First-principles data

SevenNet-l3i5 (machine-learned potential) run on NbZn3 (P-6m2) finished: volume = 15.9 Å³/atom; vs measured: NbZn3 (Pm-3m): volume = 15.22 Å³/atom (diffraction)
GGA-PBEsol run on CuTa2O6 (P-1) (remark: doubtful: the cells may differ in a second way, such as a distortion that only some of them made, so their differences needn't come from the stated change) finished: volume = 12.4 Å³/atom
r2SCAN+D3(BJ)+SOC run on SrPtGe (P213, cubic) finished: volume = 23.8 Å³/atom
PET-OMat-S (machine-learned potential) run on KScTe4 (P4/nbm, tetragonal) finished: volume = 32.9 Å³/atom